Computed values

PBEsol gives bcc Li (-3% biaxial strain in the (001) plane) an electrical resistivity at 300 K of 11.1 uOhm cm. Experiment gives unstrained Li (bcc, Im-3m) a resistivity of 8.5 μΩ cm.

PBEsol gives Mg1 S1 Se1 Zn1 (space group P3m1) (at 3 GPa) an a-axis lattice constant of 3.907 Å, a c-axis length of 6.495 Å, a theoretical density of 3.881 g/cm3, a mean distance to the closest neighbouring atom of 2.382 Å, a minimum first-shell distance around Se of 2.407 Å and a maximum first-shell Se–neighbour separation r_max of 2.469 Å.

PET-OMAD-S (machine-learned potential) gives fcc Ir (space group Fm-3m) (at 5 GPa) an atomic volume of 13.9 A^3/atom. When Ir (Fm-3m) at ambient pressure is measured, the volume is 14.15 Å³/atom (diffraction).

PBEsol gives cubic InP (space group F-43m) (-1.5% uniaxial strain along [111]) a strain-induced change in total energy of 2.023 meV atom⁻¹ and a uniaxial stress (tension positive) of -1.597 GPa.

PET-OMAD-S (machine-learned potential) gives antiperovskite Sc₃AlC a VRH shear modulus G of 81.84 GPa, a Hill Young's modulus EH of 191.7 GPa, an elastic modulus C11 of 217.5 GPa, an elastic modulus C12 of 36.97 GPa, an elastic modulus C44 of 76.65 GPa and a Poisson's ratio νH in the Hill approximation of 0.171.

HSE06@PBE gives CaMg3O4 (space group Pm-3m) a calculated VBM–CBM gap of 5.35 eV.

PBE gives CsCl-type RuAl an average DOS within approximately ±0.2 eV of the Fermi level of 0.806 states/eV per atom, an average Fermi velocity of 5.480 10⁵ m/s, a direction-averaged Drude plasma frequency of 7.666 eV and a (ρλ)_avg over directions of 5.654 10⁻¹⁶ Ω m².

PET-OMat-S (machine-learned potential) predicts that 2H-Si (+3% biaxial strain in the (10-10) plane) has a strain-induced change in total energy of 21.33 meV atom⁻¹ and a ⟨σ∥⟩ (tension positive) of 5.315 GPa.